Simulation summary

When In2Ga2AlP5 (C2) (C2 order) is calculated with PBEsol (remark: doubtful: it relaxed to a cell whose proportions differ from the given one's by over 8%), the volume is 22 Å3/atom.
When LaGeNO2 (I212121) is calculated with SevenNet-l3i5 (machine-learned potential), the E_f is -1.8 eV atom⁻¹.
When ordered Sn0.5Ge0.5Se0.5Te0.5 (R3m) is calculated with rVV10, the average electron effective mass is 0.26 m_e.
We ran LDA on CsBa2PBr2 (P-6m2) (remark: doubtful) and found that its static εr is 11.
We ran PBE on strontium bismuth tantalum oxide (Sr2BiTaO6) (P4/mmm) and found that its volume is 16 Å3/atom.
We ran PBEsol on ordered Ge0.75Sn0.25 (Fm-3m) and found that its D_calc is 6.876 g/cm³, its nearest-neighbor distance averaged over all atoms is 2.978 angstrom, its unit cell dimension a is 6.876 angstrom and its Ge-site bond length averaged over the 8 nearest neighbours is 2.978 angstrom.
We ran PBEsol on intermetallic Co3Pt2Pd3 (P4mm) (in the unit cell of Co3Pt2Ni3) and found that its DOS near EF (about ±0.2 eV) is 1.014 states/eV per atom, its degree of spin polarisation around EF is -23.39 % and its maximum atom-resolved spin moment is 1.709 μB.
We ran PET-OMat-S (machine-learned potential) on hafnium zirconium nitride (Hf2Zr2N3) (R3m) ((0001)-plane biaxial strain: +1.6%) and found that its strain energy Es is 8.939 meV atom⁻¹ and its average in-plane stress (σxx + σyy)/2 (tensile > 0) is 6.362 GPa.
In the lab, unstrained TaLiO3 (R3c) shows a = 5.159, c = 13.745 Å (powder XRD) and a density of 7450 kg/m³ (single crystal, trigonal 3m). When ferroelectric TaLiO3 ((11-20)-plane biaxial strain: -1.2%) is calculated with PBEsol, the unit cell dimension a is 5.091 angstrom, the unit-cell edge length c is 13.57 angstrom, the D_calc is 7.642 g/cm³, the nearest-neighbor distance averaged over all atoms is 1.926 angstrom, the shortest O–neighbor distance in the first coordination shell is 1.903 angstrom and the largest O–ligand distance in the first coordination shell is 2.280 angstrom.
We ran LDA on a 2D form of gallium sulfide (GaS) (in the unit cell of GaSe) and found that its CBM depth below vacuum is 4.6 eV.
Measurements on unstrained Cu (Fm-3m) find a band gap of 0 eV (a metal, no gap). When hcp Cu (P63/mmc) ((0001)-plane biaxial strain: -2%) is calculated with LDA, the calculated electronic band gap is 0.0 eV.
We ran PBE+D3(BJ) on ReMo3S7Te (Cm) and found that its DOS near EF (about ±0.4 eV) is 0.232 states/eV per atom.
When ordered PbS0.5Se0.5 (R-3m) is calculated with PET-MAD-S 1.6 (machine-learned potential) (remark: without LO-TO splitting), the highest phonon wavenumber at q = 0 (without LO–TO splitting) is 188 cm⁻¹.
When Nb4CN3 (Pmm2) (+2.25% [100]/[001] shear strain) is calculated with PBE, the nearest-neighbor distance averaged over all atoms is 2.196 angstrom, the shortest C–neighbor distance in the first coordination shell is 2.181 angstrom and the largest C–ligand distance in the first coordination shell is 2.234 angstrom.
When intermetallic TiAl3 (P4/mmm) is calculated with PBEsol (remark: without LO-TO splitting), the highest phonon wavenumber at q = 0 (without LO–TO splitting) is 290 cm⁻¹.
We ran rev-vdW-DF2 on ScGe2SbTe5 (P3m1) and found that its unit cell dimension a is 4.216 angstrom, its unit-cell edge length c is 17.05 angstrom, its D_calc is 6.012 g/cm³, its nearest-neighbor distance averaged over all atoms is 2.929 angstrom, its shortest Ge–neighbor distance in the first coordination shell is 2.903 angstrom and its largest Ge–ligand distance in the first coordination shell is 3.102 angstrom.
Measurements on unstrained Ge (Fd-3m) find a volume of 22.63 Å³/atom (298 K, diffraction). We ran PBE on hexagonal-diamond Ge ((0001)-plane biaxial strain: -1.2%) and found that its volume is 24 Å3/atom.
When ordered CsPbBr1.5I1.5 (Pmmm) is calculated with PET-OMat-S (machine-learned potential) (remark: without LO-TO splitting), the highest phonon wavenumber at q = 0 (without LO–TO splitting) is 109 cm⁻¹.
When RuNiAl2 (Cmmm) (+1% uniaxial strain along [100]) is calculated with PBEsol, the volume is 13 Å3/atom.
We ran PBE on HgZn5STe5 (Cm) and found that its volume is 29 Å3/atom.
We ran PBE on NiAs-type ScTe ((0001)-plane biaxial strain: +3%) (remark: doubtful) and found that its ⟨vF⟩ is 3.359 10⁵ m/s.
When SiGe7 (Pmm2) is calculated with r2SCAN, the D_calc is 4.962 g/cm³, the nearest-neighbor distance averaged over all atoms is 2.429 angstrom, the unit cell dimension a is 3.990 angstrom, the lattice parameter b is 7.978 angstrom, the unit-cell edge length c is 5.642 angstrom and the Si-site bond length averaged over the 4 nearest neighbours is 2.411 angstrom.
When TiGeO4 (P-421m) is calculated with SevenNet-0 (machine-learned potential), the E_f is -2.3 eV atom⁻¹.
We ran GFN1-xTB (tight binding) on SnSi7Ge8 (Cm) (+2.4% biaxial strain in the (100) plane, other dimensions held) and found that its reciprocal of the direction-averaged inverse hole effective mass is 0.189 m_e, its strain energy Es is 13.98 meV atom⁻¹ and its average in-plane stress (σxx + σyy)/2 (tensile > 0) is 3.665 GPa.